Within GGA-PBEsol, CaZrPd6B (P4mm) is found to have a crystallographic density Dx of 9.337 g/cm3, a mean NN distance of 2.468 Å, a cell length a of 3.990 Å, a c-axis length of 8.722 Å and a mean first-shell distance ⟨R⟩ for the Pd site of 2.748 Å. wurtzite BeO (P63mc) (biaxially strained by +2.4% in the (10-10) plane) was studied in r²SCAN, where its lowest Γ-point phonon frequency excluding acoustic modes (imaginary reported as negative) equals 328.7 cm^-1. HfZrTi2W8 (P3m1) (+1.2% biaxial strain in the (0001) plane) was studied in GGA-PBE, where its electronic density of states near the Fermi level (within about 0.4 eV) equals 0.583 states/eV per atom, its ΔE vs. the undeformed cell equals 5.833 meV per atom and its average in-plane stress (σxx + σyy)/2 (tensile > 0) equals 4.242 GPa. Within r²SCAN, SnGeSi2O8 (Immm) (uniaxial [100] strain of -2%) is found to have a conduction-band effective mass of 0.35 m_0. Within GFN1-xTB (tight binding), Al2PAs (R3m) is found to have a Voigt–Reuss–Hill shear modulus of 33.59 GPa, an aggregate Young's modulus Y (VRH) of 86.65 GPa, an elastic modulus C11 of 122.1 GPa, an elastic modulus C12 of 47.34 GPa, an elastic modulus C13 of 38.04 GPa and an elastic modulus C33 of 127.5 GPa. KTaO3 (Cmcm) was studied in DFT-LDA, where its volume per atom equals 19 Å^3/atom. In experiments on KTaO3 (Pm-3m), the volume is 12.69 Å³/atom (298 K, diffraction). Within GGA-PBEsol, AlB2-type YB2 (P6/mmm) is found to have a volume per atom of 12 Å^3/atom. When it is measured, the volume is 12.12 Å³/atom (diffraction). Pb3Tl2O5F2 (I4/mmm) (at the lattice parameters of Pb3In2O5F2) was studied in HSE, where its calculated min. direct gap equals 2.187 eV. Si2GeN4 (P21/m) was studied in GGA-PBE, where its calculated E_gap equals 3.9 eV. Within GGA-PBEsol, HfGe2Si3N8 (Cm) (uniaxial [001] strain of +1.6%) is found to have a ΔE vs. the undeformed cell of 2.883 meV per atom and an applied uniaxial stress (σ > 0 for tension) of 6.019 GPa. CGeSi14 (P-42m) was studied in GGA-PBE, where its formation enthalpy equals 0.1 eV atom⁻¹. alpha-CsSnI3 (uniaxial [001] strain of -2%) was studied in HSE, where its calculated E_gap equals 0.7 eV. Within PET-OMAD-S (machine-learned potential), PtAu (Imma) is found to have a total energy with respect to the R-3m-ordered phase of 19.89 meV per atom. orthorhombic ZnGeN2 (Pna21) (biaxially strained by +2.4% in the (001) plane) was studied in CHGNet 0.3.0+D3(BJ) (machine-learned potential), where its volume per atom equals 12 Å^3/atom. Experiment gives unstrained ZnGeN2 (Pna21) a volume of 11.40 Å³/atom (diffraction). 2H-SnS2 (P-3m1) was studied in PBE+D3(BJ), where its cell length a equals 3.664 Å, its c-axis length equals 5.788 Å, its crystallographic density Dx equals 4.512 g/cm3, its mean NN distance equals 2.580 Å, its shortest S nearest-neighbour distance equals 2.580 Å and its longest S bond length in the first coordination shell equals 2.580 Å. In the lab, SnS2 (P-3m1) shows a = 3.62, c = 5.85 Å (CdI2 type) and a density of 4.5 g/cm³ (berndtite, synthetic). La2NiInSb4 (P-4m2) was studied in PET-OMat-S (machine-learned potential) (remark: without LO-TO splitting), where its maximum zone-center phonon frequency (no LO-TO splitting) equals 160 cm^-1. Within PBE+U, YV4Mn3O12 (C2/m) is found to have a cell length a of 10.60 Å, a b of 7.664 Å, a c-axis length of 7.507 Å and a conventional unit-cell parameter β of 134.8 degrees. TiCoCuAl (Pmm2) was studied in DFT-LDA, where its formation enthalpy equals -0.3 eV atom⁻¹. BaCaSi4 (P2/m) (on the lattice of BaSrSi4) was studied in WC, where its electronic density of states near the Fermi level (within about 0.2 eV) equals 0.215 states/eV per atom. GeSi2O6 (C2) (uniaxial [001] strain of +1%) was studied in GGA-PBE, where its cell length a equals 8.781 Å, its b equals 4.992 Å, its c-axis length equals 5.628 Å, its crystallographic density Dx equals 3.026 g/cm3, its mean NN distance equals 1.645 Å and its shortest Ge nearest-neighbour distance equals 1.755 Å. Within r²SCAN, LaSc4InN6 (C2/m) is found to have a calculated E_gap of 1.3 eV. MgCd2ZnO4 (P3m1) was studied in MACE-MPA-0 (machine-learned potential), where its volume per atom equals 15 Å^3/atom. Cd4SeTe3 (P3m1) (-2% biaxial strain in the (0001) plane) was studied in GGA-PBE, where its volume per atom equals 34 Å^3/atom. Within GLLB-SC, 10H-SiC (P3m1) (+2% uniaxial strain along [1-100], other dimensions held) is found to have a calculated E_gap of 3.2 eV. As measured, unstrained SiC (6H, P63mc) has a band gap of 3.0 eV (indirect).